At the DFT-PBE level, ScV2N2I (P-6m2) shows a formation energy from the elements of -0.68 eV atom⁻¹.

At the DFT (LDA) level, Ti (P6/mmm) (-0.5% uniaxial strain along [11-20]) shows a theoretical band gap Eg of 0.00 eV. When unstrained Ti (P63/mmc) is measured, the band gap is 0 eV (a metal, no gap).